crystal  space group  case  measured  functional  remark  result
C  Fd-3m, #227  at 1.5 GPa  C (cubic, Fd-3m) at ambient pressure: a = 3.57 Å (298 K); C (diamond, Fd-3m) at ambient pressure: density 3.51 g/cm³ (298 K, type I)  LDA  -  a 3.529 Å; crystal density 3.631 g/cm3; mean NN distance 1.528 Å; average nearest-neighbor distance at the 4-coordinate C site 1.528 Å
ordered Ga0.5Al0.5N  R-3m, #166  using the ScAlN2 cell parameters  -  PET-MAD-S 1.6+D3(BJ) (machine-learned potential)  without LO-TO splitting  highest Γ-point phonon frequency 643 1/cm
FeZr2Se2S2  Cm, #8  -  -  GGA-PBEsol  doubtful: it includes the strain energy of another functional's geometry  formation energy per atom -1.24 eV per atom
ordered Ba0.5Sr0.5TiSe3  P4/mmm, #123  -  -  SevenNet-l3i5 (machine-learned potential)  -  volume 25.9 Å³/atom
ordered W0.5Mo0.5Ge0.75Si1.25  Amm2, #38  -  -  GGA-PBE  -  volume 14.3 Å³/atom
In2AlP2As  P3m1  -  -  GGA-PBE  -  reciprocal of the direction-averaged inverse hole effective mass 0.128 m0; isotropic shear modulus μ (Hill approximation) 33.24 GPa; polycrystalline Young's modulus (Hill) 84.53 GPa; elastic constant C11 111.1 GPa; elastic constant C12 38.99 GPa
Ga4AsSb3  Cm  at 0.5 GPa  -  r²SCAN  -  maximum first-shell bond length around arsenic 2.529 Å; volume change -0.854 %
ordered CdSe0.5Te0.5  R3m, #160  using the Hg2SeTe cell parameters  -  PET-OMat-S (machine-learned potential)  -  isotropic shear modulus μ (Hill approximation) 13.91 GPa; polycrystalline Young's modulus (Hill) 36.69 GPa; elastic constant C11 55.97 GPa; elastic constant C12 23.97 GPa; elastic constant C13 20.78 GPa; elastic constant C33 61.01 GPa
2H-SnS2  P-3m1, #164  -3% [11-20] uniaxial strain  unstrained SnS2 (P-3m1): highest zone-centre phonon 339 cm⁻¹ (single crystal, room-temperature far-infrared reflectivity)  PBE+D3(BJ)  without LO-TO splitting  highest Γ-point phonon frequency 341 1/cm
Hf2CaSr2O7  I4mm, #107  using the Sr2CaTi2O7 cell parameters  -  GGA-PBE  -  reciprocal of the direction-averaged inverse hole effective mass 1.305 m0
In3PAs2  I-4m2  +3% biaxial strain in the (001) plane  -  GGA-PBEsol  -  total energy per atom referenced to zero strain 10.88 meV per atom; mean in-plane normal stress in the tension-positive convention 2.104 GPa
Sn3PbO4  Cm, #8  -  -  GLLB-SC  -  reciprocal of the direction-averaged inverse hole effective mass 1.885 m0
In2NSb  R3m, #160  -0.75% [11-20] uniaxial strain  -  r²SCAN  -  volume 24.1 Å³/atom
CdS  P63mc, #186  -  CdS (F-43m): volume 24.81 Å³/atom (diffraction)  PET-MAD-S 1.6 (machine-learned potential)  -  volume 25.4 Å³/atom
ordered Mg0.5Cd0.5S0.5Se0.5  P3m1, #156  -2.4% (10-10) biaxial strain  -  GGA-PBE  -  volume 25.7 Å³/atom
AlMn2B2 MAB phase  -  -  volume 9.35 Å³/atom (diffraction)  GGA-PBEsol  -  volume 8.9 Å³/atom
TaWTi2N4  P3m1  +1.6% uniaxial strain along [0001]  -  vdW-DF-cx  -  computed electronic band gap 0.00 eV
CO2  P6222, #180  at 9 GPa  -  HSE06@PBE  -  computed Eg (direct) 8.938 eV
ScTaO4  Cmmm  -  -  r²SCAN  -  formation energy per atom -3.46 eV per atom
ordered Si0.5Ge2.5N4  Cc, #9  -0.8% (001) biaxial strain  -  GGA-PBEsol  -  computed Eg (direct) 2.922 eV
VTaO5  Pm, #6  -  -  GGA-PBEsol  -  computed electronic band gap 0.74 eV
ordered Cd0.25Zn0.75O  Amm2, #38  -  -  GGA-PBEsol  -  formation energy per atom -1.33 eV per atom
PbV3CdO9  Cc, #9  -  -  r²SCAN  -  magnetic moment per atom 0.07 μB/atom
cubic ScN  -  -  Debye temperature 721 K  PET-OMat-S+D3(BJ) (machine-learned potential)  -  Debye temperature ΘD from the average sound velocity 892.9 K